HSE06 hybrid DFT gives BaHgSnS4 (space group Ama2) a computed smallest valence-to-conduction band separation at the same k-point of 2.94 eV and a computed energy gap including spin-orbit interaction of 2.91 eV. Measurements on BaHgSnS4 (Ama2) find a band gap of 2.77 eV (powder).